WNbSi$_2$C$_4$ (P3m1) / DFT (r2SCAN) (remark: without LO-TO splitting) / top zone-centre optical mode: 818 cm⁻¹
TiO2-II (Pbcn), -1.5% biaxial strain in the (001) plane / DFT (r2SCAN) (remark: without LO-TO splitting) / top zone-centre optical mode: 841 cm⁻¹; vs experiment: unstrained TiO2 (rutile, P42/mnm): highest zone-centre phonon 826 cm⁻¹ (Raman)
AlMg$_3$Ba$_2$ (R$\bar{3}$m) / SevenNet-0 (machine-learned potential) (remark: without LO-TO splitting) / top zone-centre optical mode: 166 cm⁻¹
RbTcF6 (Fm-3m) / SevenNet-0 (machine-learned potential) (remark: without LO-TO splitting) / top zone-centre optical mode: 586 cm⁻¹
Ni$_2$TiP$_2$ (P$\bar{3}$m1) / MACE-MPA-0 (machine-learned potential) (remark: without LO-TO splitting) / top zone-centre optical mode: 342 cm⁻¹
B4PAsSb2 (R3m), +0.5% uniaxial strain along [11-20] / DFT (r2SCAN) (remark: without LO-TO splitting) / top zone-centre optical mode: 758 cm⁻¹
PdTi$_2$B$_2$ (Cmmm) / SevenNet-0 (machine-learned potential) (remark: doubtful: it relaxed to a cell whose proportions differ from the given one's by over 8%; without LO-TO splitting) / top zone-centre optical mode: 736 cm⁻¹
InZnAgS$_3$ (Cm), lattice fixed to that of AgCdInS$_3$ / PET-OMat-S (machine-learned potential) (remark: without LO-TO splitting) / top zone-centre optical mode: 295 cm⁻¹
Ga$_2$InAgLa (Imm2) / PET-OMAD-S (machine-learned potential) (remark: without LO-TO splitting) / top zone-centre optical mode: 224 cm⁻¹
TiMoS3Se (P3m1), +2.25% uniaxial strain along [11-20] / r2SCAN+D3(BJ) (remark: without LO-TO splitting) / top zone-centre optical mode: 423 cm⁻¹
HgP$_2$ (Pna2$_1$) / PET-OMat-S (machine-learned potential) (remark: without LO-TO splitting) / top zone-centre optical mode: 445 cm⁻¹
Zr$_3$MgN (Pmmm) / DFT (LDA) (remark: without LO-TO splitting) / top zone-centre optical mode: 596 cm⁻¹